formula & symmetry & method & remark & formation energy [eV per atom] & measured \\
\hline
HfGe3O8 & Immm & vdW-DF-cx & doubtful: it includes the strain energy of another functional's geometry & -2.13 & - \\
monoclinic GaBSb$_2$ & Cm & PET-MAD-S 1.6 (machine-learned potential) & doubtful: it relaxed to a cell whose proportions differ from the given one's by over 8% & 0.53 & - \\
tetragonal PtHgSeTe & P4/mmm & DFT (PBEsol) & - & -0.01 & - \\
cubic Sr$_2$NbInO$_6$ & Fm-3m & MACE-MPA-0 (machine-learned potential) & - & -2.69 & - \\
rhombohedral TiCu & R-3m & DFT (PBEsol) & - & 0.11 & TiCu (P4/nmm): formation enthalpy = -22.25 kJ/mol (calorimetry) \\
CrFeNi2 & Pmmm & DFT (PBE) & - & 0.01 & - \\
rhombohedral Hf$_2$V$_3$N$_5$ & R-3m & LAK & doubtful: it includes the strain energy of another functional's geometry & -1.28 & - \\
monoclinic In$_8$Te$_3$Se$_3$S$_2$ & Pm & DFT-LDA & doubtful: it includes the strain energy of another functional's geometry & -0.40 & - \\
cubic KSnF$_3$ & Pm-3m & WC & doubtful: it includes the strain energy of another functional's geometry & -2.36 & - \\
Al6As & R-3m & PW91 & doubtful: it includes the strain energy of another functional's geometry & 0.10 & - \\
WZ GaAs & - & DFT-LDA & doubtful: it includes the strain energy of another functional's geometry & -0.30 & GaAs (F-43m): formation enthalpy = -71 kJ/mol, or -0.368 eV/atom (298 K) \\
Y2InN3 & P-3m1 & MACE-MPA-0 (machine-learned potential) & - & -1.06 & - \\